DFT results

tetragonal BaO2 (space group I4/mmm)
functional: PBEsol
static εr: 15.9
observed: static permittivity = 10.7 (298 K, at 2 MHz)

hexagonal InN, +1% biaxial strain in the (10-10) plane
functional: GFN1-xTB (tight binding)
remark: without LO-TO splitting
maximum zone-center phonon frequency (no LO-TO splitting): 427 cm-1
observed: InN (F-43m): highest zone-centre phonon = 457 cm⁻¹ (film, Raman scattering)

LiSbZr2O6 (space group P4/mmm)
functional: PBE
me*: 0.45 m₀

CuAlO2 (space group P4mm)
functional: PBE
D(E) averaged from about 0.2 eV below to about 0.2 eV above EF: 0.285 states/eV per atom
avg. Fermi velocity vF: 1.677 10⁵ m/s